Ga3B3N4As2 in #38 | rev-vdW-DF2 | D(E) averaged from about 0.4 eV below to about 0.4 eV above EF: 0.172 states/eV per atom
V2Sn3S2Se8 in #156, at the lattice parameters of Ta2Sn3S2Se8 | r2SCAN+rVV10 | D(E) averaged from about 0.4 eV below to about 0.4 eV above EF: 0.371 states/eV per atom | spin polarization near EF: 68.55 % | maximum spin magnetic moment on a single atom: 1.494 Bohr magnetons
Mg4NiPtS8 in #12 | r²SCAN (remark: doubtful: the average over energy may be far from the value at the Fermi level itself, and can even change the other way) | D(E) averaged from about 0.4 eV below to about 0.4 eV above EF: 0.327 states/eV per atom
Ta5S8 in #12, under 1.5 GPa | rev-vdW-DF2 | D(E) averaged from about 0.4 eV below to about 0.4 eV above EF: 0.352 states/eV per atom
Ti2Pt2SiGe in #11, under 8 GPa | GAM (remark: doubtful: the average over energy may be far from the value at the Fermi level itself, and can even change the other way) | D(E) averaged from about 0.4 eV below to about 0.4 eV above EF: 0.439 states/eV per atom
Sb3AsS3 in #166, (0001) in-plane biaxial strain of -0.75% | rev-vdW-DF2 | D(E) averaged from about 0.4 eV below to about 0.4 eV above EF: 0.122 states/eV per atom | E(ε) − E(0): 0.848 meV per atom | mean biaxial stress (tension positive): -0.681 GPa
La4BiS7 in #115 | PBEsol | D(E) averaged from about 0.4 eV below to about 0.4 eV above EF: 0.220 states/eV per atom
WPd9Au2 in #139 | LDA (remark: doubtful) | D(E) averaged from about 0.4 eV below to about 0.4 eV above EF: 0.919 states/eV per atom
ZrCr6Ge6 in P6/mmm, -1.5% uniaxial strain along [0001] | r²SCAN | D(E) averaged from about 0.4 eV below to about 0.4 eV above EF: 0.744 states/eV per atom | E(ε) − E(0): 3.927 meV per atom | uniaxial stress σ (positive in tension): -6.094 GPa
TaMo2O8 in #12 | PBEsol | D(E) averaged from about 0.4 eV below to about 0.4 eV above EF: 0.236 states/eV per atom
Ti3O in #155, under 6 GPa | GFN1-xTB (tight binding) | D(E) averaged from about 0.4 eV below to about 0.4 eV above EF: 2.951 states/eV per atom
La3TiSb5 in #193, uniaxially strained by -2% along [11-20] | r²SCAN (remark: doubtful) | D(E) averaged from about 0.4 eV below to about 0.4 eV above EF: 0.379 states/eV per atom
Gd3SbO3 in C2/m | PBEsol (remark: not the ground state) | D(E) averaged from about 0.4 eV below to about 0.4 eV above EF: 1.838 states/eV per atom | spin polarization near EF: -96.03 % | maximum spin magnetic moment on a single atom: 6.740 Bohr magnetons
hcp Co, ↑↑↓↓ spin order | SOGGA | D(E) averaged from about 0.4 eV below to about 0.4 eV above EF: 1.548 states/eV per atom | maximum spin magnetic moment on a single atom: 1.363 Bohr magnetons | E − E(parallel-spin start): 114.7 meV per Co atom; vs experiment: Co (P63/mmc): ordered moment = 1.71 μB (powder, for Co)
Au8Ba2Bi3Sb in #6 | PBEsol | D(E) averaged from about 0.4 eV below to about 0.4 eV above EF: 0.321 states/eV per atom
Ti3MoSi4C8 in #160, under 3 GPa | LDA | D(E) averaged from about 0.4 eV below to about 0.4 eV above EF: 0.237 states/eV per atom
WTiSSe3 in C2/m, at 2 GPa | BEEF-vdW | D(E) averaged from about 0.4 eV below to about 0.4 eV above EF: 0.573 states/eV per atom
Mn5Fe2Ni7 in #123, (001) in-plane biaxial strain of +2.4% | HSE06 | D(E) averaged from about 0.4 eV below to about 0.4 eV above EF: 0.161 states/eV per atom | spin polarization near EF: 41.21 % | maximum spin magnetic moment on a single atom: 4.027 Bohr magnetons
Mo6Ni7 in #166, uniaxially strained by +1% along [1-100] | r²SCAN | D(E) averaged from about 0.4 eV below to about 0.4 eV above EF: 1.140 states/eV per atom | E(ε) − E(0): 0.838 meV per atom | uniaxial stress σ (positive in tension): 2.179 GPa
TaTiVSnS8 in #10 | r2SCAN+D3(BJ) | D(E) averaged from about 0.4 eV below to about 0.4 eV above EF: 0.232 states/eV per atom | spin polarization near EF: 64.23 % | maximum spin magnetic moment on a single atom: 1.655 Bohr magnetons
TaW3S3Se5 in P3m1 | r2SCAN+D3(BJ) | D(E) averaged from about 0.4 eV below to about 0.4 eV above EF: 0.194 states/eV per atom
Nb2RuIrO8 in #44, (001) in-plane biaxial strain of +1% | LDA | D(E) averaged from about 0.4 eV below to about 0.4 eV above EF: 0.347 states/eV per atom | spin polarization near EF: -7.92 % | maximum spin magnetic moment on a single atom: 0.302 Bohr magnetons | E(ε) − E(0): 2.714 meV per atom | mean biaxial stress (tension positive): 4.124 GPa
Ca4Ir4Si3Ge in R3 | LDA | D(E) averaged from about 0.4 eV below to about 0.4 eV above EF: 0.560 states/eV per atom
Fe3Pd5 in Cmmm, spins ferromagnetic | LAK | D(E) averaged from about 0.4 eV below to about 0.4 eV above EF: 0.647 states/eV per atom | spin polarization near EF: -64.76 % | maximum spin magnetic moment on a single atom: 3.446 Bohr magnetons
NiGe4 in #152 | PBEsol (remark: doubtful: the average over energy may be far from the value at the Fermi level itself, and can even change the other way) | D(E) averaged from about 0.4 eV below to about 0.4 eV above EF: 0.379 states/eV per atom
BaPtGe in #198, (001) in-plane biaxial strain of -1% | PBEsol | D(E) averaged from about 0.4 eV below to about 0.4 eV above EF: 0.290 states/eV per atom | E(ε) − E(0): 1.440 meV per atom | mean biaxial stress (tension positive): -0.844 GPa
PtPd2Cu9 in P4/mmm | N12 | D(E) averaged from about 0.4 eV below to about 0.4 eV above EF: 0.329 states/eV per atom
Hf12Te3S in #1, (001) in-plane biaxial strain of +2.4% | HSE06 | D(E) averaged from about 0.4 eV below to about 0.4 eV above EF: 0.480 states/eV per atom
Pb5Si4C3 in Pm | r²SCAN | D(E) averaged from about 0.4 eV below to about 0.4 eV above EF: 0.252 states/eV per atom
CoNi7Si2Ge2 in #6 | PBEsol | D(E) averaged from about 0.4 eV below to about 0.4 eV above EF: 0.467 states/eV per atom
MnH2 in I4/mmm, at 10 GPa | LDA (remark: not the ground state) | D(E) averaged from about 0.4 eV below to about 0.4 eV above EF: 0.804 states/eV per atom | maximum spin magnetic moment on a single atom: 0.000 Bohr magnetons
MnRh2Cd4 in #123 | vdW-DF2 | D(E) averaged from about 0.4 eV below to about 0.4 eV above EF: 0.556 states/eV per atom | maximum spin magnetic moment on a single atom: 3.913 Bohr magnetons